| Compound | Symmetry | Case | experimental value | Theory | Remark | Result |
|---|---|---|---|---|---|---|
| LaHTeSe | Pm | - | - | rMGGAC | - | calculated smallest direct gap 2.389 eV |
| NaGaSe2 | P-3m1 | - | - | MS2 | - | calculated smallest direct gap 1.576 eV |
| Sr2BaPbTe4 | P2/m | - | - | evGW@r2SCAN | - | calculated smallest direct gap 3.144 eV |
| KCdSbCl6 | P312 | - | - | HSE | - | calculated smallest direct gap 4.316 eV; shear modulus (Hill average) 5.50 GPa; Young's modulus (Hill average) 14.64 GPa; elastic constant C11 30.00 GPa; elastic constant C12 18.05 GPa; elastic constant C13 9.50 GPa |
| Ag2InAlTe4 | I-4 | - | - | GGA-PBEsol | - | calculated smallest direct gap 0.574 eV |
| PtSnSeS2 | C2/m | (010) in-plane biaxial strain of -2.25% | - | rVV10 | - | calculated smallest direct gap 0.884 eV |
| AuSbO4 | C2/c | - | - | HSE | - | calculated smallest direct gap 3.751 eV |
| Sn3GeO8 | P-4m2 | (110) in-plane biaxial strain of +2% | - | HSE | - | calculated smallest direct gap 3.082 eV |
| 2H-AgInO2 | - | - | AgInO2 (3-layer polytype, R-3m): smallest direct gap 3.0 eV (powder, diffuse reflectance) | GW (G₀W₀@LDA) | - | calculated smallest direct gap 2.323 eV |
| Cs4Au2BiSb | Amm2 | - | - | AK13 | - | calculated smallest direct gap 2.234 eV |
| MgSO4 | I-4 | - | - | HSE | - | calculated smallest direct gap 7.439 eV |
| BaZrO3 | I4/mcm | sheared by +4.5% between the [110] and [001] axes | unstrained BaZrO3 (cubic perovskite, Pm-3m): smallest direct gap 4.89 eV (UV-visible transmittance) | PBE0 | - | calculated smallest direct gap 5.284 eV |
| Ga3AlSbAs3 | P3m1 | - | - | HSE | - | calculated smallest direct gap 0.271 eV; shear modulus (Hill average) 41.89 GPa; Young's modulus (Hill average) 103.9 GPa; elastic constant C11 127.3 GPa; elastic constant C12 41.55 GPa; elastic constant C13 28.34 GPa |
| HgSn4S5 | R-3m | lattice parameters set to PbSn4S5 values | - | HSE | doubtful | calculated smallest direct gap 0.352 eV |
| MgZn2S2Se | Imm2 | lattice parameters set to CdZn2S2Se values | - | M11 | - | calculated smallest direct gap 7.867 eV |
| WSnO4 | Pnna | +1.5% biaxial strain in the (001) plane, other dimensions held | unstrained WSnO4 (β, cubic, P213): band gap 2.6 eV | GGA-PBEsol | doubtful: two programs disagree under PBEsol | calculated smallest direct gap 1.391 eV |